Task: estimate the revPBE result for AuBe5-type ZrNi5.
Answer: Zr spin moment 0.03 Bohr magnetons and Ni spin moment 0.34 Bohr magnetons

Q: What does PBE0 give for cubic Laves phase ZrFe2?
A: The Zr spin moment is 0.98 Bohr magnetons and the Fe spin moment is 3.00 Bohr magnetons.
Experiment gives ZrFe2 (Fd-3m) an ordered moment of -0.32 μB (single crystal, for Zr, 4.2 K, polarized and unpolarized neutron diffraction) and an ordered moment of 1.56 μB (MgCu2 type, for Fe).

Task: estimate the LDA result for CsCl-type ZrCo.
Answer: Zr spin moment 0.00 Bohr magnetons and Co spin moment 0.00 Bohr magnetons

Q: What does BLYP give for C15 ZrCo2 (space group Fd-3m, No. 227)?
A: The Zr spin moment is 0.04 Bohr magnetons and the Co spin moment is 0.18 Bohr magnetons.

Task: estimate the PBE0 result for L12 Zr3Al.
Answer: Zr spin moment 0.00 Bohr magnetons

Q: What does r2SCAN+rVV10 give for C15 ZrZn2 (space group Fd-3m)?
A: The Zr spin moment is 0.69 Bohr magnetons.

Q: What does RPBE give for Co1 Zr2 (space group I4/mcm, No. 140)?
A: The Zr spin moment is 0.00 Bohr magnetons and the Co spin moment is 0.00 Bohr magnetons.

Task: estimate the B3LYP result for Cl3 Zr1 (space group P6_3/mcm, No. 193) (remark: it relaxed far from the starting structure).
Answer: Zr spin moment 0.27 Bohr magnetons